Calculated properties

MgHgZnTe<sub>3</sub> (space group Imm2, No. 44) / HSE / D<sub>calc</sub> 5.712 g/cm3 / avg. NN distance r<sub>NN</sub> 2.742 Å / length of lattice vector a 4.507 Å / b 4.519 Å / lattice parameter c 19.21 Å / average distance from the Te site to its 4 nearest neighbors 2.768 Å
GdSbO4 (space group I41/a) / HSE / CBM effective mass 0.41 m_0
LiGaSTe (space group Cc, No. 9) / HSE / computed band gap E<sub>g</sub> 3.04 eV
CrIr<sub>5</sub> (space group Cmmm, No. 65), spins parallel / PBEsol+SOC / largest single-site spin moment (m<sub>max</sub>) 1.186 μB / maximum on-site orbital magnetic moment (absolute value) 0.064 μB
Fe<sub>9</sub>Al<sub>2</sub>Si (space group P-3m1, No. 164) / MACE-MPA-0 (machine-learned potential) / Hill shear modulus 47.22 GPa / polycrystalline Young's modulus (Hill) 129.9 GPa / second-order elastic constant C<sub>11</sub> 303.6 GPa / second-order elastic constant C<sub>12</sub> 127.5 GPa / second-order elastic constant C<sub>13</sub> 88.31 GPa / second-order elastic constant C<sub>33</sub> 344.9 GPa
ScCuAl<sub>4</sub>Ge<sub>2</sub> (space group R-3m, No. 166) / GGA-PBEsol / bulk modulus B 90 GPa
NiAl<sub>3</sub> (space group Pmmm, No. 47), -1.6% biaxial strain in the (001) plane / LDA / computed band gap E<sub>g</sub> 0.00 eV; vs observed: unstrained NiAl3 (Pnma): band gap = 0 eV (metallic, no gap)
In<sub>12</sub>C<sub>2</sub>P<sub>3</sub>N (space group P1, No. 1), +1.2% biaxial strain in the (001) plane / MACE-MPA-0 (machine-learned potential) / elastic strain energy 0.989 meV per atom / mean in-plane normal stress in the tension-positive convention 0.602 GPa
Cu<sub>2</sub>TiSe<sub>2</sub>Te (space group Imm2, No. 44) / r²SCAN / ΔE<sub>f</sub> -0.55 eV atom⁻¹
In<sub>3</sub>GaGe<sub>4</sub>O<sub>14</sub> (space group R-3m, No. 166) / HSE / computed direct band gap 3.081 eV
CoPt (space group P4/nmm, No. 129) / r²SCAN / ΔE<sub>f</sub> -0.09 eV atom⁻¹; vs observed: CoPt (P4/mmm): formation enthalpy = -25 kJ/mol, or -0.13 eV/atom (thermochemical compilation)
Cu<sub>4</sub>Ni<sub>2</sub>SiGeO<sub>10</sub> (space group Cm, No. 8), +2.25% uniaxial strain along [001] / PET-OMat-S (machine-learned potential) / elastic strain energy 3.350 meV per atom / uniaxial stress σ (positive in tension) 3.962 GPa
Mo<sub>2</sub>VSe<sub>2</sub>Te<sub>4</sub> (space group P3m1, No. 156) / vdW-DF2 / cell volume per atom 28.1 Å³ per atom
CO<sub>2</sub> (space group Cmce, No. 64), at 2 GPa / LDA / computed direct band gap 6.783 eV
In<sub>3</sub>GaAl<sub>6</sub>As<sub>6</sub>Sb<sub>4</sub> (space group C2, No. 5), +2% uniaxial strain along [100], other dimensions held / GGA-PBEsol / m<sub>h</sub>* (harmonic average over directions) 0.109 m_0 / elastic strain energy 2.847 meV per atom / uniaxial stress σ (positive in tension) 1.712 GPa
IrIn<sub>2</sub> (space group Fm-3m, No. 225) / BLYP / second-order elastic constant C<sub>44</sub> 29.09 GPa / Hill-averaged Poisson ratio 0.352 / polycrystalline P-wave velocity 3.518 km s⁻¹ / transverse sound velocity v<sub>t</sub> of the polycrystalline aggregate 1.682 km s⁻¹ / Debye temperature derived from elastic moduli 197.0 K